Computed values

formula  space group  system  method  remark  calculated band gap [eV]  experiment
KNaO  P-43m  -  r²SCAN  -  2.48  -
PbThF6  I41/a  -  HSE  -  6.28  -
PdPtI4  C2/c  -  HSE  -  1.59  -
Sc7NI12  R-3  -  r2SCAN+rVV10  -  0.00  -
TlMnO(OH)3  C2  -  r2SCAN+rVV10  -  1.85  -
ScAsSe  P4/nmm  -  r²SCAN  -  0.00  -
BaCdZnBi2  Pnma  no spin  r²SCAN  -  0.00  -
SrMg3TiN4  Cm  -  HSE  -  3.38  -
CuScSe2  P3m1  -  HSE  -  1.53  -
CrMoO4  Cmmm  -  PBE+U  -  0.21  -
Na2UTe2O10  C2/m  -  HSE  -  3.94  -
AgVSiO5  Imm2  -  r2SCAN+U  -  1.58  -
VW3C4  R3m  -  r²SCAN  -  0.00  -
Eu2AlTaO6  Fm-3m  -  r²SCAN  -  0.39  -
NdSmO3  Cm  -  HSE  4f levels left out  5.12  -
CsAgI2  P4/nmm  -  HSE  -  2.40  -
RbInSn2Se6  P1  -  HSE  -  2.08  -
Ni3Fe3Nb2O12  P1  -  r²SCAN  -  0.30  -
K2Sc2GeTe5  R3m  -  r2SCAN+rVV10  -  0.98  -
orthorhombic EuCrO3  -  -  r2SCAN+U  -  0.16  -
KTl3Br4  Pm-3m  -  r2SCAN+rVV10  -  2.27  -
CsYSiS4  P212121  -  DD-RSH-CAM with spin-orbit coupling  -  4.86  CsYSiS4 (orthorhombic): band gap = 3.8 eV
Ba2AgO3Br  Cmcm  -  HSE  -  1.13  -
NaRh6Ge4  P-6m2  -  r²SCAN  -  0.00  -
delafossite silver indium oxide  -  -  HSE  -  1.63  band gap = 2.05 eV (3-layer polytype, powder, diffuse reflectance)
Sr2EuSbO6  Fm-3m  -  r²SCAN  -  0.48  -
NaMnAs  P4/nmm  -  HSE  -  1.69  -
CePoO4  P4/mmm  -  HSE  -  2.25  -
V2O5  Cmcm  -  DD-r2SCANH  -  3.13  V2O5 (Pmmn): band gap = 2.06 eV (powder, diffuse reflectance)
Pb2LuTaO6  R3  -  HSE  -  4.07  -
MoSi2P4  P63/mmc  -  G0W0 with spin-orbit coupling  -  1.15  -
NaLiCrO4  Cmcm  -  r²SCAN  -  2.97  -